Simulation summary

When pyrite-type SiP₂ is calculated with DFT (r2SCAN), the Fermi velocity (RMS average) is 6.24 10⁵ m/s, the plasma frequency along the a axis is 2.81 eV, the plasma frequency along the b axis is 2.81 eV and the ħω_p,c is 2.81 eV. When B20-type RhGe is calculated with DFT (r2SCAN), the formation energy from the elements is -0.49 eV/atom. Experiment gives RhGe (Pnma) a formation enthalpy of -110 kJ/mol (by direct synthesis calorimetry).